Simulation summary

Compound & Symmetry & Case & Functional & Result & measured \\
\hline
SnSiO4 & Cmmm & - & DFT (r2SCAN) & volume per atom 9.8 Å³ per atom & - \\
SnGe5Se12 & C2 & +2% uniaxial strain along [100] & DFT (r2SCAN) & volume per atom 31.1 Å³ per atom & - \\
CI$_3$F$_3$Ge & C2/m & - & HSE06+D3 & computed E$_{gap}$ 3.32 eV & - \\
VSn$_3$Se$_8$ & P$\bar{3}$m1 & - & vdW-DF-cx & DOS within ~0.4 eV of E$_F$ 0.324 states/eV per atom; spin polarisation near the Fermi level 64.60 %; largest local magnetic moment (spin contribution) 1.654 Bohr magnetons & - \\
Sc$_2$TaC$_2$ & C2/c & (001) in-plane biaxial strain of -1% & PET-MAD-S 1.6 (machine-learned potential) & E$_{strain}$ 2.647 meV atom⁻¹; mean in-plane normal stress in the tension-positive convention -2.905 GPa & - \\
In$_2$Ga$_3$AlAs$_6$ & C222 & (001) in-plane biaxial strain of -1.5% & GW (G0W0@HSE06) & computed E$_{gap}$ 1.38 eV & - \\
Ba4BiO6 & R-3c & +1.2% biaxial strain in the (10-10) plane & DFT (r2SCAN) & volume per atom 19.3 Å³ per atom & - \\
NpO2F2 & R-3m & +3% uniaxial strain along [11-20], other dimensions held & MACE-MPA-0+D3(BJ) (machine-learned potential) & lowest zone-center optical phonon frequency (negative if imaginary) 136.2 cm^-1 & - \\
MgAl$_2$SnO$_6$ & P$\bar{3}$m1 & at 6 GPa & SCAN+rVV10 & computed min. direct gap 0.517 eV & - \\
Ag$_7$Al$_2$ & P$\bar{3}$m1 & - & PET-OMat-S (machine-learned potential) & volume per atom 17.2 Å³ per atom & - \\
MgGeN$_2$ & R$\bar{3}$m & uniaxial strain ε = +1% along [1$\bar{1}$00] & DD-r2SCANH & computed E$_{gap}$ 4.34 eV & MgGeN2 (Pna21): band gap = 4.28 eV (film, optical transmittance) \\
Ti4Mn3Rh & P4/mmm & -3% uniaxial strain along [110] & DFT (PBEsol) & volume per atom 13.0 Å³ per atom & - \\
Ni$_8$CuRhAl$_{10}$ & I4/mmm & (001) in-plane biaxial strain of +1.5% & PBEsol+DMFT & largest lasting magnetic moment of any d shell in the paramagnetic regime 0.057 Bohr magnetons; largest equal-time local magnetic moment of any d shell 1.073 Bohr magnetons; quasiparticle mass enhancement 1.143 & - \\
TiRu$_6$Ge$_6$ & P6/mmm & same cell size and shape as TiCo$_6$Ge$_6$ & HISS & computed E$_{gap}$ 0.00 eV & - \\
Fe$_2$Co$_3$Cu$_3$ & P$\bar{4}$m2 & uniaxial strain ε = +1% along [110] & PET-OMat-S (machine-learned potential) & volume per atom 11.5 Å³ per atom & - \\
V2AgO6 & P-1 & - & DFT (PBEsol) & formation energy -1.87 eV/atom & - \\